Computed values

When YSc6InN8 [C2/m] (+3% biaxial (001) strain at constant perpendicular cell length) is calculated with SevenNet-0 (machine-learned potential), the strain energy per atom is 29.21 meV atom⁻¹ and the average in-plane normal stress (+ tensile, − compressive) is 12.09 GPa.

We ran MEAM (force field) on PtNi7 [Cmmm] (ε_biax = +1.6% in the (001) plane) and found that its cell volume per atom is 12 Å³ per atom.

We ran r²SCAN on MgNb2O6 [P-31m] and found that its effective mass of electrons is 2.04 m_0.

We ran r²SCAN on Ba2SrTi3O9 [Cm] and found that its cell volume per atom is 13 Å³ per atom.

We ran r²SCAN on Nb5Pb [Cmmm] and found that its density of states within about 0.2 eV of the Fermi energy is 0.786 states/eV per atom.

We ran r²SCAN on tetragonal TaRu (at 12 GPa) and found that its cell volume per atom is 15 Å³ per atom. When TaRu (P4/mmm) at ambient pressure is measured, the volume is 15.96 Å³/atom (diffraction).

We ran PET-OMat-S (machine-learned potential) on Pb2CdS3 [Immm] and found that its cell volume per atom is 25 Å³ per atom.

We ran DFT-LDA on SiC [P-4m2] (ε_biax = +1% in the (001) plane) and found that its density of states within about 0.2 eV of the Fermi energy is 0.260 states/eV per atom, its strain energy per atom is 2.001 meV atom⁻¹ and its average in-plane normal stress (+ tensile, − compressive) is 2.882 GPa.

We ran GGA-PBEsol on ZrCo2Zn [Fm-3m] and found that its formation energy per atom is -0.3 eV atom⁻¹.

We ran GGA-PBEsol on MoRuGe [P-6m2] and found that its C13 is 94.92 GPa, its C33 is 488.1 GPa, its C44 is 76.17 GPa, its Hill-averaged Poisson ratio is 0.324, its polycrystalline longitudinal sound velocity is 6.114 km s⁻¹ and its transverse wave speed c_T in a polycrystalline solid is 3.117 km s⁻¹.

When RbCN [R3m] is calculated with DFT-LDA, the calculated bandgap energy is 4.8 eV.

We ran r²SCAN on TaCo5 [P-62m] (lattice parameters set to TaCu5 values) and found that its density of states within about 0.2 eV of the Fermi energy is 1.103 states/eV per atom, its spin polarisation in the vicinity of the Fermi level is -49.01 % and its max. atomic spin moment m_s is 1.702 Bohr magnetons.